{"compound": "monoclinic ordered In0.25Al0.75N", "space_group": "Pm", "system": "(010) in-plane biaxial strain of +1%", "method": "DFT-PBEsol", "average volume per atom [Å³/atom]": 11.8}
{"compound": "Gd3CuO6", "space_group": "P-1", "method": "LDA+U", "average volume per atom [Å³/atom]": 12.8}
{"compound": "rhombohedral AlTl3In3As7", "space_group": "R3m", "method": "DFT-r2SCAN", "average volume per atom [Å³/atom]": 28.5}
{"compound": "monoclinic Ge2Zn3O5", "space_group": "Cm", "method": "BEEF-vdW", "average volume per atom [Å³/atom]": 15.0}
{"compound": "hexagonal magnesium silver antimonide (MgAgSb)", "space_group": "P63mc", "method": "DFT (LDA)", "average volume per atom [Å³/atom]": 21.4, "experimental value": "MgAgSb (I-4c2): volume 22.27 Å³/atom (diffraction)"}
{"compound": "monoclinic HgZnSSe", "space_group": "Cc", "method": "DFT (LDA)", "average volume per atom [Å³/atom]": 23.3}
{"compound": "hexagonal GaPdHf", "space_group": "P-6m2", "method": "DFT-HSE06", "average volume per atom [Å³/atom]": 17.1, "experimental value": "GaPdHf (P-62c): volume 16.99 Å³/atom (293 K, diffraction)"}
{"compound": "tetragonal CdNaCsSe2", "space_group": "I-4m2", "method": "DFT-r2SCAN", "average volume per atom [Å³/atom]": 31.0}
{"compound": "tetragonal AgCu2Pd", "space_group": "P4/mmm", "method": "DFT (LDA)", "average volume per atom [Å³/atom]": 13.0}
{"compound": "trigonal VTiSeTe3", "space_group": "P3m1", "method": "rVV10", "average volume per atom [Å³/atom]": 26.2}
{"compound": "wurtzite-kesterite ZnAg2SiS4", "system": "(010) in-plane biaxial strain of +1.5%", "method": "DFT-r2SCAN", "average volume per atom [Å³/atom]": 21.1}
{"compound": "Ce2CuO4", "space_group": "Cmce", "method": "DFT-PBEsol", "average volume per atom [Å³/atom]": 13.0}
{"compound": "orthorhombic BiCuNa2", "space_group": "Cmcm", "method": "DFT-r2SCAN", "average volume per atom [Å³/atom]": 25.6}
{"compound": "RbKPtC2", "space_group": "P3m1", "method": "PET-OMAD-S (machine-learned potential)", "average volume per atom [Å³/atom]": 24.5}
{"compound": "Na2MnI5Br", "space_group": "I4mm", "method": "DFT-HSE06", "average volume per atom [Å³/atom]": 41.4}
{"compound": "Hf3ZrC4", "space_group": "Pm-3m", "method": "DFT-PBEsol", "average volume per atom [Å³/atom]": 12.3}
{"compound": "AlPd3", "space_group": "R-3m", "method": "MACE-MPA-0 (machine-learned potential)", "average volume per atom [Å³/atom]": 15.0}
{"compound": "ZrTiFe2", "space_group": "P4/mmm", "method": "rMS-RPBEl", "average volume per atom [Å³/atom]": 14.3}
{"compound": "tetragonal Zr2PN", "space_group": "P4/mmm", "method": "PET-OMAD-S (machine-learned potential)", "average volume per atom [Å³/atom]": 15.0}
{"compound": "orthorhombic Ga2InAs3", "space_group": "Imm2", "method": "AM05", "average volume per atom [Å³/atom]": 24.5}
{"compound": "2H-tin disulfide", "space_group": "P-3m1", "system": "(10-10) in-plane biaxial strain of +1.6%", "method": "BEEF-vdW", "average volume per atom [Å³/atom]": 26.2}
{"compound": "tetragonal Sn2Mg2Sr", "space_group": "I4/mmm", "system": "+2.4% [110] uniaxial strain", "method": "vdW-DF-cx", "average volume per atom [Å³/atom]": 28.4}
{"compound": "tetragonal InAg2Y3", "space_group": "P4/mmm", "method": "DFT-PBEsol", "average volume per atom [Å³/atom]": 23.9}
{"compound": "Ge5Si", "space_group": "P-3m1", "method": "r2SCAN+rVV10", "average volume per atom [Å³/atom]": 22.1}
{"compound": "orthorhombic AgLaSi2", "space_group": "Cmcm", "method": "DFT-r2SCAN", "average volume per atom [Å³/atom]": 20.5}
{"compound": "ZrSiC2", "space_group": "P3m1", "system": "-2.4% biaxial strain in the (0001) plane", "method": "AM05", "average volume per atom [Å³/atom]": 12.8}
{"compound": "monoclinic Ga2SeTe2", "space_group": "Cc", "system": "(010) in-plane biaxial strain of -0.5%", "method": "MACE-MPA-0 (machine-learned potential)", "average volume per atom [Å³/atom]": 30.8}
{"compound": "tetragonal PdPtFe2", "space_group": "P4/mmm", "system": "(001) in-plane biaxial strain of +1.6%", "method": "DFT-r2SCAN", "average volume per atom [Å³/atom]": 14.0}
{"compound": "orthorhombic Sn4Fe2RuIrSr2", "space_group": "C222", "method": "DFT-r2SCAN", "remark": "doubtful", "average volume per atom [Å³/atom]": 22.6}
{"compound": "monoclinic BiYO4", "space_group": "C2/c", "method": "DFT-r2SCAN", "average volume per atom [Å³/atom]": 13.2}
{"compound": "orthorhombic H2HgNCl", "space_group": "Pmma", "system": "-0.5% [010] uniaxial strain", "method": "rVV10", "average volume per atom [Å³/atom]": 15.4}
{"compound": "rhombohedral Pt2Nb3V3", "space_group": "R32", "method": "DFT-PBEsol", "average volume per atom [Å³/atom]": 15.2}